Calculated properties

At the DFT (r2SCAN) level, Ba2NiAs2 [Cmce] shows a formation energy of -0.96 eV per atom.

At the DFT (r2SCAN) level, K6Be4O(CO3)6 [R-3] shows a shear modulus of 11 GPa and a Young's modulus of 30 GPa.

At the DFT (r2SCAN) level, YFe8Co4 [I4/mmm] shows a magnetic moment of 2.19 μB per atom.

According to DFT (r2SCAN), Mg4SnB2 [C2/m] has a volume of 16.7 Å³ per atom.

At the DFT (r2SCAN) level, the (010) facet of NiPd2 [Immm] shows a surface energy of 1.77 J/m².

At the PBEsol+DMFT at 600 K with a fixed double counting, paramagnetic level, Co2CrSi [Fm-3m] (double counting: fixed, bands: pbesol, kelvin: 600) shows a paramagnet's gap by DMFT of 0.0 eV, a paramagnet's largest lasting local moment along one axis by DMFT of 2.70 μB and a largest instantaneous local moment along one axis by DMFT of 3.12 μB.

According to r2SCAN+rVV10, BiRuTaO7 [Imma] has a volume of 14.1 Å³ per atom.

At the r2SCAN+U level, Na4Fe3AlO8 [P1] shows a bulk modulus of 79 GPa.

At the DFT (r2SCAN) level, Ca5Nb3O12 [P21/c] shows a bulk modulus of 151 GPa.

According to DFT (r2SCAN), the (10-14) surface of Cu4Ti3O8 [R-3m] has a surface energy of 1.17 J/m².

At the DFT (r2SCAN) level, Li4MoO5 [P-1] shows a volume of 8.8 Å³ per atom. In the lab, it shows a volume of 8.91 Å³/atom (diffraction).

According to r2SCAN+U, MnV4O5 [R-3m] has a largest atomic moment of 4.23 μB, a magnetisation of 0.00 T and a lead of parallel spins over the best other order of -251 meV per magnetic atom.

According to DFT (r2SCAN), YRh6H12 [R-3] has a theoretical band gap of 0.00 eV.

According to DFT (r2SCAN), MnFeIn2O6 [Pc] has a magnetic moment of 0.00 μB per atom.

At the r2SCAN+rVV10 level, In4As2Se3 [Cc] shows a density of 5.39 g/cm³, an energy above competing phases of 11 meV/atom and a cohesive energy of 3.28 eV/atom.

According to r2SCAN+rVV10, the (201) surface of BaSr3Ag4Bi4 [C2/m] has a surface energy of 0.75 J/m².